Computed values

| compound | space group | system | method | remark | result | expt. |
|---|---|---|---|---|---|---|
| KZnScTe3 | Cmcm | - | r2SCAN+rVV10 | - | density 4.85 g cm⁻³; energy above the convex hull of competing phases 7 meV atom⁻¹; E_coh per atom 3.55 eV/atom | - |
| anti-bixbyite N₂Zn₃ | - | - | DD-RSH-CAM with spin-orbit coupling | - | theoretical band-gap energy 0.80 eV | N2Zn3 (cubic anti-bixbyite, Ia-3): band gap 1.2 eV (film, optical transmittance and reflectance) |
| InO₂Sc₃ | Pmmn | - | r2SCAN | - | density 4.34 g cm⁻³; energy above the convex hull of competing phases 74 meV atom⁻¹; E_coh per atom 5.66 eV/atom; D(E_F) 0.32 per eV per atom | - |
| MoF3 | R-3c | - | r2SCAN | - | bulk modulus 22 GPa | - |
| Ho₄O₄S₃(100) | Amm2 | against: Si | r2SCAN+rVV10 | a learned potential puts a cut that couldn't be used 0.09 J/m² lower; 4f levels left out | ionisation energy I at the semilocal level 5.28 eV; depth of the conduction band minimum below the vacuum level in semilocal DFT 2.94 eV | - |
| AlCo₂Si₂(101̄0) | P3̄m1 | spin polarisation off | r2SCAN | - | γ_surf 1.94 J/m^2 | - |
| LiHgI3 | Cmc21 | (100) surface | r2SCAN+rVV10 | - | γ_surf 0.20 J/m^2 | - |
| chalcopyrite As₂CdSn(102) | I4̄2d | - | r2SCAN+rVV10 | - | γ_surf 0.70 J/m^2 | - |
| Ho2CdGe2 | P4/mbm | (201) surface | r2SCAN | - | electron work function 3.84 eV | - |
| NiSiW(112) | Pnma | spin polarisation off | r2SCAN | - | γ_surf 2.21 J/m^2 | - |
| InSb₃Se₆ | P2₁/m | - | HSE06+D3 | - | theoretical band-gap energy 0.85 eV | - |
| K₆O₈Zn₄ | P1̄ | - | HSE06 | - | theoretical min. direct gap 3.19 eV | - |
| Ca₃InN₃ | P6₃/m | - | r2SCAN | - | density 3.82 g cm⁻³; energy above the convex hull of competing phases 76 meV atom⁻¹; E_coh per atom 4.02 eV/atom | - |
| Pa₂Sb₃Sn | P4̄m2 | - | r2SCAN, from the Fermi surface | - | mean plasma energy ħω_p 3.00 eV | - |
| Cd₇Hg₈NiO₁₆ | C2/m | - | HSE06 | - | enthalpy of formation -0.71 eV/atom | - |
| Er4Pd3Cu | Im-3m | - | r2SCAN | 4f moments left out | magnetic moment per atom 0.00 Bohr magnetons per atom | - |
| Fe₄O₁₆Rh₃VZn₄ | C2/m | - | r2SCAN+U | - | enthalpy of formation -1.62 eV/atom | - |
| Ir₆MnRe | P4/mmm | - | r2SCAN | - | theoretical band-gap energy 0.00 eV | - |
| GaPd₆Se₂ | I4mm | - | r2SCAN | - | cell volume per atom 17.1 Å³ per atom | - |
| FeO₃Tl | Pnma | - | r2SCAN+U | - | bulk modulus 182 GPa | - |
| Ga₂GeN₄Zn | Pmn2₁ | elements: metals | r2SCAN | - | formation energy of the most stable exchange antisite pair 0.45 eV | - |
| Pb₄S₄SnTe | R3m | - | HSE06 with spin-orbit coupling where it matters, at 300 K | - | valence-band DOS effective mass m_d* from HSE06 0.13 m0 | - |
| BiCu₄P₁₀ | R3m | - | r2SCAN | - | cell volume per atom 18.4 Å³ per atom | - |
| MgO₉V₃ | C2/c | - | HSE06 | - | theoretical min. direct gap 1.17 eV | - |